Calculated properties

When IrO2 [P42/mnm] (at 12 GPa) is calculated with PET-OMAD-S (machine-learned potential), the Voigt–Reuss–Hill shear modulus is 86.56 GPa, the E_VRH is 239.3 GPa, the C11 is 360.0 GPa, the C12 is 342.5 GPa, the C13 is 246.4 GPa and the C33 is 710.2 GPa.

We ran PBEsol on Sr2ZnN2 [I4/mmm] and found that its Voigt–Reuss–Hill shear modulus is 37.69 GPa, its E_VRH is 96.50 GPa, its C11 is 128.0 GPa, its C12 is 35.59 GPa and its C13 is 39.14 GPa.

When matlockite-type BaFCl [P4/nmm] is calculated with PET-OMAD-S (machine-learned potential), the Voigt–Reuss–Hill shear modulus is 19.00 GPa, the E_VRH is 49.92 GPa, the C11 is 71.53 GPa, the C12 is 26.44 GPa, the C13 is 35.70 GPa and the C33 is 63.08 GPa. In the lab, BaFCl (P4/nmm) shows a C11 of 71.9 GPa (sound velocities), a C12 of 28.2 GPa (sound velocities), a C13 of 31.9 GPa (sound velocities) and a C33 of 65.6 GPa (sound velocities).

When fcc iridium (under an applied pressure of 8 GPa) is calculated with PET-OMAD-S (machine-learned potential), the Voigt–Reuss–Hill shear modulus is 278.1 GPa, the E_VRH is 683.4 GPa, the C11 is 726.7 GPa, the C12 is 265.8 GPa, the C44 is 315.4 GPa and the Poisson's ratio (Hill) is 0.228. Experimentally, Ir (Fm-3m) at ambient pressure has a Young's modulus of 520 GPa (291 K), a C11 of 580 GPa (single crystal, 300 K) and a C12 of 242 GPa (single crystal, 300 K). Experimentally, Ir (fcc, Fm-3m) at ambient pressure has a shear modulus of 210 GPa (293 K), a C44 of 256 GPa (298 K) and a Poisson's ratio of 0.26 (293 K).

When Al₂NP [R3m] is calculated with PET-OMAD-S (machine-learned potential), the Voigt–Reuss–Hill shear modulus is 57.81 GPa, the E_VRH is 148.5 GPa, the C11 is 186.0 GPa, the C12 is 69.33 GPa, the C13 is 65.76 GPa and the C33 is 270.8 GPa.

When pyrite-type nickel diphosphide is calculated with PBEsol, the Voigt–Reuss–Hill shear modulus is 103.1 GPa, the E_VRH is 256.1 GPa, the C11 is 374.4 GPa, the C12 is 60.66 GPa, the C44 is 77.41 GPa and the Poisson's ratio (Hill) is 0.242.

We ran PBE on rock-salt tin(II) selenide [Fm-3m] and found that its Voigt–Reuss–Hill shear modulus is 29.11 GPa, its E_VRH is 72.96 GPa, its C11 is 124.6 GPa, its C12 is 11.60 GPa, its C44 is 18.04 GPa and its Poisson's ratio (Hill) is 0.253. Experimentally, SnSe (α, Pnma) has a shear modulus of 16 GPa, a Young's modulus of 39 GPa and a Poisson's ratio of 0.22.

When Bi₂Tl₂TeSe₃ [Cm] is calculated with PET-OMAD-S (machine-learned potential), the Voigt–Reuss–Hill shear modulus is 17.72 GPa, the E_VRH is 45.57 GPa, the highest Gamma-point phonon wavenumber of the calculated cell is 136.0 cm^-1, the mixing enthalpy with respect to R-3m TlBiSe₂ and R-3m TlBiTe₂ is 4.512 meV atom⁻¹, the Poisson's ratio (Hill) is 0.286 and the aggregate compressional wave velocity V_P is 2.671 km/s.

When Mg4Te3Se [Cm] is calculated with PET-OMAD-S (machine-learned potential), the Voigt–Reuss–Hill shear modulus is 11.57 GPa, the E_VRH is 31.40 GPa, the highest Gamma-point phonon wavenumber of the calculated cell is 281.6 cm^-1, the mixing enthalpy with respect to P63mc MgTe and P63mc MgSe is 13.21 meV atom⁻¹, the Poisson's ratio (Hill) is 0.357 and the aggregate compressional wave velocity V_P is 3.748 km/s.

When Sr2NI [R-3m] is calculated with PET-OMAD-S (machine-learned potential), the Voigt–Reuss–Hill shear modulus is 26.35 GPa, the E_VRH is 65.79 GPa, the C11 is 89.78 GPa, the C12 is 25.29 GPa, the C13 is 21.58 GPa and the C33 is 77.13 GPa.

When B2 OsZr is calculated with PET-OMAD-S (machine-learned potential), the Voigt–Reuss–Hill shear modulus is 93.59 GPa, the E_VRH is 243.8 GPa, the C11 is 348.7 GPa, the C12 is 134.1 GPa, the C44 is 85.44 GPa and the Poisson's ratio (Hill) is 0.302.

We ran PET-OMAD-S (machine-learned potential) on Na₈SO₃ [Pm-3m] and found that its Voigt–Reuss–Hill shear modulus is 23.79 GPa, its E_VRH is 59.89 GPa, its highest Gamma-point phonon wavenumber of the calculated cell is 324.3 cm^-1, its mixing enthalpy with respect to Fm-3m Na₂O and Fm-3m Na₂S is 57.73 meV atom⁻¹, its Poisson's ratio (Hill) is 0.259 and its aggregate compressional wave velocity V_P is 5.714 km/s.

When rock-salt SrO [Fm-3m] is calculated with PBE, the Voigt–Reuss–Hill shear modulus is 55.39 GPa, the E_VRH is 136.5 GPa, the C11 is 160.8 GPa, the C12 is 46.95 GPa and the C44 is 54.39 GPa. As measured, it has a shear modulus of 58.72 GPa (rock salt, single crystal, 300 K, Hill average from single-crystal constants, ultrasonic pulse), a Young's modulus of 143 GPa (cubic, 293 K, polycrystal average from single-crystal data), a C11 of 170 GPa (298 K), a C12 of 42 GPa (single crystal, 200 K) and a C44 of 59 GPa (rock salt, single crystal).

We ran PBEsol on Al2PAs [P3m1] (+2.4% biaxial strain in the (0001) plane) and found that its Voigt–Reuss–Hill shear modulus is 40.46 GPa, its E_VRH is 101.2 GPa, its C11 is 124.5 GPa, its C12 is 42.90 GPa and its C13 is 32.60 GPa.

We ran PBEsol on K2HI [P4/mmm] and found that its Voigt–Reuss–Hill shear modulus is 7.04 GPa, its E_VRH is 17.77 GPa, its highest Gamma-point phonon wavenumber of the calculated cell is 332.8 cm^-1, its Poisson's ratio (Hill) is 0.263, its aggregate compressional wave velocity V_P is 3.074 km/s and its transverse elastic wave velocity in the polycrystal is 1.743 km/s.

When beta-HgS [F-43m] is calculated with PBEsol, the Voigt–Reuss–Hill shear modulus is 15.88 GPa, the E_VRH is 43.79 GPa, the C11 is 71.16 GPa, the C12 is 54.71 GPa, the C44 is 24.62 GPa and the Poisson's ratio (Hill) is 0.379. In the lab, it shows a C11 of 81.3 GPa (β, 300 K), a C12 of 62.2 GPa (β, 300 K) and a C44 of 26.4 GPa (cubic).

When B₄SbP₃ [P-43m] is calculated with PBEsol, the Voigt–Reuss–Hill shear modulus is 132.3 GPa, the E_VRH is 305.6 GPa, the highest Gamma-point phonon wavenumber of the calculated cell is 787.8 cm^-1, the mixing enthalpy with respect to F-43m BP and F-43m BSb is 115.0 meV atom⁻¹, the Poisson's ratio (Hill) is 0.155 and the Vickers hardness predicted by an empirical model is 19.98 GPa.

We ran PET-OMAD-S (machine-learned potential) on rock-salt lithium hydride and found that its Voigt–Reuss–Hill shear modulus is 37.62 GPa, its E_VRH is 84.55 GPa, its C11 is 87.13 GPa, its C12 is 12.62 GPa, its C44 is 37.86 GPa and its Poisson's ratio (Hill) is 0.124. Experimentally, it has a shear modulus of 35 GPa (polycrystal, 298 K, 7Li isotope, ultrasound), a Young's modulus of 78.1 GPa (polycrystal, 298 K, 6Li isotope, ultrasound), a C11 of 66.8 GPa (single crystal, 298 K, 7Li isotope, adiabatic), a C12 of 14.93 GPa (single crystal, 298 K, 7Li isotope, adiabatic), a C44 of 46.04 GPa (single crystal, 298 K, natural Li isotopes, adiabatic) and a Poisson's ratio of 0.089 (powder, ultrasonic pulse-echo).

When potassium lanthanum sulfide [R-3m] is calculated with PBEsol, the Voigt–Reuss–Hill shear modulus is 23.93 GPa, the E_VRH is 59.98 GPa, the C11 is 84.79 GPa, the C12 is 26.19 GPa, the C13 is 23.48 GPa and the C33 is 56.40 GPa.

When 1T-stannic sulfide (under an applied pressure of 1 GPa) is calculated with PBE+D3(BJ), the Voigt–Reuss–Hill shear modulus is 26.80 GPa, the E_VRH is 67.11 GPa, the C11 is 134.6 GPa, the C12 is 37.46 GPa and the C13 is 21.55 GPa.

When GaAlP2 [P-4m2] is calculated with PET-OMAD-S (machine-learned potential), the Voigt–Reuss–Hill shear modulus is 43.54 GPa, the E_VRH is 110.7 GPa, the C11 is 147.5 GPa, the C12 is 32.88 GPa, the C13 is 60.84 GPa and the C33 is 119.9 GPa.

We ran PET-OMAD-S (machine-learned potential) on Mo₂VB₆ [R-3m] and found that its Voigt–Reuss–Hill shear modulus is 187.0 GPa, its E_VRH is 447.9 GPa, its highest Gamma-point phonon wavenumber of the calculated cell is 901.3 cm^-1, its Poisson's ratio (Hill) is 0.197, its aggregate compressional wave velocity V_P is 8.528 km/s and its transverse elastic wave velocity in the polycrystal is 5.238 km/s.

When B2 GaRu is calculated with PET-OMAD-S (machine-learned potential), the Voigt–Reuss–Hill shear modulus is 89.58 GPa, the E_VRH is 234.8 GPa, the C11 is 296.9 GPa, the C12 is 161.2 GPa, the C44 is 107.9 GPa and the Poisson's ratio (Hill) is 0.310.

When beta-sodium azide is calculated with MACE-MPA-0+D3(BJ) (machine-learned potential), the Voigt–Reuss–Hill shear modulus is 15.59 GPa, the E_VRH is 40.52 GPa, the C11 is 46.75 GPa, the C12 is 13.74 GPa, the C13 is 24.83 GPa and the C33 is 117.3 GPa.